Simulation summary

crystal  space group  system  functional  remark  result  experimental value
Ba1 Tl2  P63/mmc, no. 194  -  RPBE  -  volume 38 Å³/atom  -
Co1 O4 Sb1  I-4m2, no. 119  biaxially strained by +1.6% in the (100) plane  GGA-PBE  -  volume 12 Å³/atom  -
beta-Sn-type InSb  -  biaxially strained by +0.8% in the (001) plane  r²SCAN  -  volume 28 Å³/atom  unstrained InSb (F-43m): volume = 33.98 Å³/atom (diffraction)
Ge1 Mg1 N2  P3m1, no. 156  biaxially strained by -1.5% in the (0001) plane  GGA-PBEsol  -  computed smallest direct gap 0.280 eV  Ge1 Mg1 N2 (Pna21): band gap = 4.28 eV (film, optical transmittance)
cubic perovskite BaMoO3  Pm-3m  at 20 GPa  r²SCAN  without LO-TO splitting  highest zone-center phonon frequency 669 cm-1  -
Ga1 O3 Sc1  R32, no. 155  -  GGA-PBEsol  -  mean electron effective mass 0.44 m_e  -
Pb1 Si3  P-4m2, no. 115  at the lattice parameters of SnSi3  PET-OMAD-S (machine-learned potential)  -  lowest optical phonon at the zone centre (negative if imaginary) 56.90 cm⁻¹  -
Al2PAs  Pmn21  -  SCAN  -  computed band gap 2.0 eV  -
NaScSi2O6 pyroxene  -  -  SCAN  doubtful: it includes the strain energy of another functional's geometry  formation energy -3.2 eV/atom  -
Mg5 O8 Zn3  R3m, no. 160  biaxially strained by +0.5% in the (0001) plane  rigid-ion Morse (force field)  -  energy relative to the unstrained cell 0.546 meV/atom; mean in-plane stress, positive in tension 1.849 GPa  -
Al1 As5 Ga2 In2  C2, no. 5  -  HSE06@PBE  -  computed band gap 1.0 eV  -
Cu2InGaO4  P-3m1  -1.2% biaxial strain in the (0001) plane  MACE-MPA-0 (machine-learned potential)  -  energy relative to the unstrained cell 2.519 meV/atom; mean in-plane stress, positive in tension -2.607 GPa  -
Cs3 Sb1  Fm-3m, no. 225  at a pressure of 2 GPa  r²SCAN+D3(BJ)-ATM  -  lowest optical phonon at the zone centre (negative if imaginary) 58.82 cm⁻¹; mean electronic relative permittivity 6.933; long-wavelength refractive index (mean over directions) 2.633; birefringence (extraordinary less ordinary index) 0.000  Cs3 Sb1 (phase not stated) at ambient pressure: refractive index = 0.378 (at 206 nm)
Si4 Ta1 Ti2 Zr1  Pmm2, no. 25  at a pressure of 3 GPa  GGA-PBEsol  -  longest distance from Ta to its first shell of neighbours 2.959 Å; change in volume -2.800 %  -
Ti2TaNbN4  P2/m  at 8 GPa  GGA-PBE  -  lattice constant a 5.254 Å; lattice constant b 3.027 Å; lattice constant c 5.295 Å; density 8.891 g/cm³; mean distance to the nearest neighbour 2.129 Å; shortest distance from Nb to its first shell of neighbours 2.193 Å  -
Cu2 O1  Pn-3m, no. 224  +3% uniaxial strain parallel to [111]  PBE+D3  -  computed band gap 0.5 eV  unstrained Cu2 O1 (Pn-3m): band gap = 2.1 eV (direct)
AgSbSeTe  P3m1  -  GGA-PBE  -  volume 27 Å³/atom  -
Cr2AsBr2I  Pmm2  on the lattice of Cr2PBr2I  DFT-LDA  -  density of states within about 0.2 eV of the Fermi level 0.351 states/eV per atom; spin polarisation near the Fermi level 91.13 %; largest spin moment on one atom 3.425 μB  -
Cd1 Mn1 Te2  Cmmm, no. 65  biaxially strained by +2% in the (100) plane  GGA-PBE  -  largest spin moment on one atom 4.088 μB; energy relative to the unstrained cell 5.506 meV/atom; mean in-plane stress, positive in tension 1.565 GPa  -
S2 Zr1  -  2D sheet, at the lattice parameters of SnS2  GGA-PBE  without LO-TO splitting  highest zone-center phonon frequency 330 cm-1  -
Ge2 S7 Se1 Sn2  P3m1, no. 156  at a pressure of 4 GPa  PET-OMAD-S+D3(BJ) (machine-learned potential)  -  volume 18 Å³/atom  -
BaSnF6  R-3  +1.5% biaxial strain in the (0001) plane  r²SCAN  -  mean in-plane stress, positive in tension 1.424 GPa  -
Li1 Nb1 O2  P3m1, no. 156  -  GGA-PBEsol  -  volume 10 Å³/atom  Li1 Nb1 O2 (P63/mmc): volume = 9.66 Å³/atom (diffraction)
Ca1 O6 Sr1 Zr2  P4/mmm, no. 123  -  GGA-PBEsol  doubtful  hole mass (harmonic mean over directions) 1.251 m_e  -
Cd1 In2 Se2 Te2  C2, no. 5  -  WC  -  mean electron effective mass 0.09 m_e  -
Al1 Ga1 Ti1  I41md, no. 109  +1% uniaxial strain parallel to [001]  GGA-PBEsol  -  computed band gap 0.0 eV  -
Ba2 Br2 Cs1 P1  P-6m2, no. 187  -  DFT-LDA  without LO-TO splitting  highest zone-center phonon frequency 240 cm-1  -
zinc-blende GaSb  F-43m  -3% uniaxial strain along [111]  DFT-LDA  -  energy relative to the unstrained cell 8.208 meV/atom; uniaxial stress, positive in tension -2.968 GPa  -
ReMoO6  P4/nmm  -  r²SCAN  -  lattice constant a 5.290 Å; lattice constant c 7.724 Å; density 5.810 g/cm³; mean distance to the nearest neighbour 1.807 Å; shortest distance from Re to its first shell of neighbours 1.749 Å; longest distance from Re to its first shell of neighbours 2.076 Å  -
C1 O8 Si1 Sn2  C2, no. 5  biaxially strained by +2% in the (100) plane  mBJ  -  mean electron effective mass 0.84 m_e  -
Hf2ZrSSe5  P3m1  -0.8% biaxial strain in the (0001) plane  PBE+D3(BJ)  -  strain normal to the (0001) plane 0.303 %  -
Ga1 In1 O4 Zn1  R3m, no. 160  -  GGA-PBEsol  -  computed band gap 1.0 eV  Ga1 In1 O4 Zn1 (R-3m): band gap = 3.5 eV (single crystal)